{"compound": "full-Heusler MnCo2Ge", "system": "(001) in-plane biaxial strain of +3%", "method": "DFT (LDA)", "density of states within about 0.2 eV of the Fermi level [states/eV per atom]": 0.427, "mean Fermi velocity [10⁵ m/s]": 3.970, "spin polarisation near the Fermi level [%]": 49.11, "largest spin moment on one atom [μB]": 2.939, "magnetocrystalline anisotropy (positive for an easy axis) [meV/atom]": -0.030, "magnetocrystalline anisotropy per volume (positive for an easy axis) [MJ/m³]": -0.430, "experiment": "unstrained MnCo2Ge (Fm-3m): ordered moment = 3.25 μB (for Mn, XMCD)"}
{"compound": "OsO2F4", "space_group": "P61", "system": "(0001) in-plane biaxial strain of +0.5%", "method": "DFT (LDA)", "volume [Å³/atom]": 12}
{"compound": "ordered Hf0.5Zr0.5GeO4", "space_group": "C2/m", "method": "DFT-PBEsol", "static permittivity": 22}
{"compound": "SiSb4Te7", "space_group": "P-3m1", "system": "(0001) in-plane biaxial strain of -2.4%", "method": "r2SCAN+rVV10", "strain normal to the (0001) plane [%]": 2.538}
{"compound": "SnSb2Se2Te2", "space_group": "Imm2", "method": "DFT-PBEsol", "volume [Å³/atom]": 30}
{"compound": "Ta3Hf4", "space_group": "I4/mmm", "method": "DFT-PBEsol", "bulk modulus [GPa]": 135}
{"compound": "PtGe4", "space_group": "P3121", "method": "DFT-r2SCAN", "volume [Å³/atom]": 18}
{"compound": "tetragonal calcium titanate", "system": "uniaxially strained by +2.4% along [100]", "method": "rigid-ion Morse (force field)", "energy relative to the unstrained cell [meV/atom]": 4.734, "uniaxial stress, positive in tension [GPa]": 5.544}
{"compound": "Al4SnSiTe2", "space_group": "I-4", "system": "+1% biaxial strain in the (001) plane", "method": "DFT-HSE06", "lattice constant a [Å]": 6.139, "lattice constant c [Å]": 12.11, "density [g/cm³]": 3.711, "mean distance to the nearest neighbour [Å]": 2.551, "shortest distance from Al to its first shell of neighbours [Å]": 2.451, "longest distance from Al to its first shell of neighbours [Å]": 2.779}
{"compound": "Na2CaGe", "space_group": "Fm-3m", "method": "DFT-PBEsol", "energy of formation [eV/atom]": -0.1}
{"compound": "B5P2BiSb2", "space_group": "R3m", "method": "DFT-PBEsol", "remark": "doubtful: the gap is so narrow that the bands may be crossed or inverted", "theoretical smallest direct gap [eV]": 0.373}
{"compound": "AgCuAl", "space_group": "Imma", "method": "DFT (LDA)", "density of states within about 0.2 eV of the Fermi level [states/eV per atom]": 0.204}
{"compound": "CrGa", "space_group": "Pm-3m", "method": "DFT-r2SCAN", "bulk modulus [GPa]": 97}
{"compound": "ordered Sc3Sn0.5Ge0.5Se2", "space_group": "C2/m", "method": "HSEsol", "density of states within about 0.4 eV of the Fermi level [states/eV per atom]": 0.342}
{"compound": "CdAg3", "space_group": "P63/mmc", "system": "+1.5% biaxial strain in (0001), no Poisson relaxation", "method": "DFT-PBEsol", "density of states within about 0.2 eV of the Fermi level [states/eV per atom]": 0.257, "energy relative to the unstrained cell [meV/atom]": 5.092, "mean in-plane stress, positive in tension [GPa]": 3.203}
{"compound": "K2SrSb2O7", "space_group": "I4/mmm", "method": "optB88-vdW", "energy of formation [eV/atom]": -2.0}
{"compound": "CsScH2P2O8", "space_group": "P21/c", "method": "r2SCAN+D3(BJ)", "remark": "without LO-TO splitting", "top optical phonon [cm-1]": 3592}
{"compound": "YTaN2O", "space_group": "Fmmm", "method": "DFT-PBEsol", "theoretical smallest direct gap [eV]": 1.007, "experiment": "YTaN2O (alloy, Pnma): band gap = 2.1 eV (diffuse reflectance)"}
{"compound": "BaNiF6", "space_group": "R-3m", "system": "+1.5% biaxial strain in the (0001) plane", "method": "DFT-HSE06", "volume [Å³/atom]": 14}
{"compound": "Ca5MnSe6", "space_group": "C2/m", "method": "DFT-r2SCAN", "volume [Å³/atom]": 25}
{"compound": "Si3Ta2C2N3", "space_group": "R3m", "system": "under an applied pressure of 16 GPa", "method": "DFT-PBEsol", "density of states within about 0.2 eV of the Fermi level [states/eV per atom]": 0.185}
{"compound": "UPt4B", "space_group": "P6/mmm", "method": "DFT-PBEsol", "net moment [μB/atom]": 0.3}
{"compound": "Ag2CdSnS4", "space_group": "Ama2", "method": "DFT-HSE06", "theoretical band gap [eV]": 1.1}
{"compound": "Zn4CoIr7", "space_group": "C2", "method": "DFT-HSE06", "density of states within about 0.4 eV of the Fermi level [states/eV per atom]": 0.477, "spin polarisation near the Fermi level [%]": 11.39, "largest spin moment on one atom [μB]": 2.283}